Computed values

When Y3FeZn2 intermetallic (P4/mmm, #123) is calculated with PBEsol+SOC, the magnetic moment is 0.2 Bohr magnetons per atom.

When LiNaNb2S6 (Pmm2) is calculated with DFT-r2SCAN, the average electron effective mass is 0.30 m₀.

We ran DFT-PBEsol on ZrBaSi2O7 (C2, #5) and found that its θD from the mean sound velocity is 504.1 K.

We ran DFT-PBEsol on Sr3CaTa2O9 (P-3m1) and found that its direction-averaged optical dielectric constant is 4.295, its zero-frequency electronic refractive index (directional average) is 2.072 and its Δn (ne − no) is -0.065.

We ran DFT-HSE06 on NbIrNiAl intermetallic (F-43m, #216) and found that its atomic volume is 14 Å³ per atom.

When SiS2 (Pnnm, #58) is calculated with DFT-PBEsol, the calculated Eg (direct) is 0.876 eV.

We ran HSE12+SOC on SrCuZn2Ga intermetallic (Imm2, #44) and found that its electronic density of states near the Fermi level (within about 0.2 eV) is 0.404 states/eV per atom.

We ran CAM-B3LYP on K5CuSb2 (potassium copper antimonide) (R-3m, #166) and found that its calculated Eg (direct) is 3.971 eV.

When WMn2Ga intermetallic (Fm-3m, #225) is calculated with DFT-r2SCAN, the softest optical mode frequency at q = 0 (negative if unstable) is 154.1 cm⁻¹.

We ran DFT-HSE06 on ZnNa2SiS2Se2 (Fmm2, #42) (remark: doubtful) and found that its hole eff. mass (directional harmonic avg.) is 0.861 m₀.

When YLaPdCu intermetallic (F-43m, #216) is calculated with HISS, the incompressibility is 69 GPa.

We ran PET-OMAD-S (machine-learned potential) on Sc2Te3 (scandium telluride) (C2/c, #15) and found that its atomic volume is 29 Å³ per atom. In experiments on Sc2Te3 (Fddd), the volume is 29.41 Å³/atom (298 K, diffraction).